DFT results

Compound & Symmetry & Case & Functional & Result & measured \\
\hline
orthorhombic manganese silicon nitride & Pca2$_1$, No. 29 & - & DFT-r2SCAN & volume per atom 10.6 Å³/atom & MnSiN2 (Pna21): volume 10.83 Å³/atom (diffraction) \\
tetragonal TiSn$_2$O$_6$ & P4$_2$/mnm, No. 136 & - & DFT-HSE06 & E$_f$ -2.15 eV/atom & - \\
orthorhombic TlBi$_2$ & Cmmm, No. 65 & spin-restricted & r2SCAN+rVV10 & E$_f$ 0.00 eV/atom & - \\
tetragonal La$_2$CuThO$_6$ & P4/mmm, No. 123 & - & DFT-r2SCAN & bulk modulus 154 GPa & - \\